FeNiLa₃S₇ (space group P6₃)
functional: r2SCAN
band-gap shift per unit pressure: -22.6 meV/GPa
theoretical band-gap deformation potential dE_g/d ln V: 1.18 eV
theoretical direct-gap volume deformation potential aV: 1.05 eV
slope of ln(magnetic moment) vs. ln(volume): 0.20
hydrostatic bulk modulus: 52.1 GPa

calcium dialuminate (CaAl₄O₇) (space group Pmn2₁)
functional: r2SCAN
band-gap shift per unit pressure: 82.9 meV/GPa
theoretical band-gap deformation potential dE_g/d ln V: -3.46 eV
theoretical direct-gap volume deformation potential aV: -3.42 eV
hydrostatic bulk modulus: 41.7 GPa
lab value: CaAl4O7 (C2/c): bulk modulus = 123 GPa (single crystal, high-pressure synchrotron single-crystal X-ray diffraction)

Bi₂PdRuZr₂ (space group I4̄2d)
functional: r2SCAN
band-gap shift per unit pressure: 7.5 meV/GPa
theoretical band-gap deformation potential dE_g/d ln V: -0.95 eV
theoretical direct-gap volume deformation potential aV: -0.93 eV
hydrostatic bulk modulus: 126 GPa

scandium niobate (ScNbO₄) (space group C2/m)
functional: r2SCAN
band-gap shift per unit pressure: 8.4 meV/GPa
theoretical band-gap deformation potential dE_g/d ln V: -1.39 eV
hydrostatic bulk modulus: 166 GPa